Simulation summary

## Sn2Te2S (C2/m)
rVV10 results
V/N: 29.9 Å³/atom

## MgSc<sub>2</sub>GeO<sub>6</sub> (No. 148)
DFT-r2SCAN results
V/N: 10.6 Å³/atom

## Cu<sub>2</sub>ZnSiS<sub>2</sub>Se<sub>2</sub> (No. 42), -1% biaxial strain parallel to (001)
DFT-PBEsol results
V/N: 18.9 Å³/atom

## KScPo<sub>2</sub> (No. 194)
vdW-DF-C09 results
V/N: 34.0 Å³/atom

## Rb<sub>2</sub>PdAsP (No. 11)
DFT-r2SCAN results
V/N: 29.9 Å³/atom

## indium(III) oxide (In<sub>2</sub>O<sub>3</sub>) (No. 160)
DFT-PBEsol results
V/N: 13.3 Å³/atom
observed: In2O3 (R-3c): volume 12.61 Å³/atom (diffraction)

## YFCl<sub>2</sub> (No. 15)
DFT-r2SCAN results
V/N: 20.6 Å³/atom

## K<sub>2</sub>PtAs<sub>2</sub> (No. 63)
optPBE-vdW results
V/N: 28.7 Å³/atom

## 2H-silver aluminum oxide, ε_[0001] = +1%, uniaxial
MS-PBEl results
V/N: 11.3 Å³/atom
observed: unstrained AgAlO2 (P63/mmc): volume 11.09 Å³/atom (diffraction)

## CsKSn<sub>2</sub>O<sub>3</sub> (No. 5)
PBEsol+D3 results
V/N: 22.5 Å³/atom

## Na<sub>2</sub>Tl<sub>3</sub>Br<sub>5</sub> (No. 12)
GAM results
V/N: 36.1 Å³/atom

## LaYPdZn (No. 38)
DFT-HSE06 results
V/N: 25.2 Å³/atom

## RbBeCl<sub>3</sub> (No. 36)
r2SCAN+D3(BJ) results
V/N: 25.5 Å³/atom

## TiNb<sub>2</sub>Ni<sub>3</sub> (No. 123)
r2SCAN+rVV10 results
V/N: 13.6 Å³/atom

## AgPS (No. 62), at 1.5 gigapascals
SevenNet-0 (machine-learned potential) results
V/N: 21.0 Å³/atom

## CoCu (P63/mmc)
DFT-PBEsol results
V/N: 10.9 Å³/atom

## Ti3Al (P63/mmc)
MS-PBEl results
V/N: 16.7 Å³/atom
observed: volume 16.72 Å³/atom (300 K, diffraction)

## TiNiGe (No. 187)
DFT-r2SCAN results
V/N: 13.7 Å³/atom

## AgCu2VSe4 (P-42m)
r2SCAN+SOC results
V/N: 23.9 Å³/atom

## Cu<sub>2</sub>Bi<sub>2</sub>O<sub>2</sub>SSe (No. 99), ε_[001] = +2.4%, uniaxial
r2SCAN+D4 results
V/N: 16.6 Å³/atom

## LiBaP (No. 63)
PET-OMAD-S (machine-learned potential) results
V/N: 24.8 Å³/atom

## Be<sub>2</sub>Ge<sub>2</sub>BiSb<sub>3</sub> (No. 5)
DFT-PBEsol results
V/N: 25.6 Å³/atom

## Cd<sub>3</sub>HgS<sub>3</sub>Te (No. 156)
Stillinger-Weber (force field) results
V/N: 26.9 Å³/atom

## Cu3Sn (P63/mmc), -1.5% biaxial strain in the (11-20) plane
DFT-HSE06 results
V/N: 14.3 Å³/atom
observed: unstrained Cu3Sn (Cmcm): volume 14.29 Å³/atom (293 K, diffraction)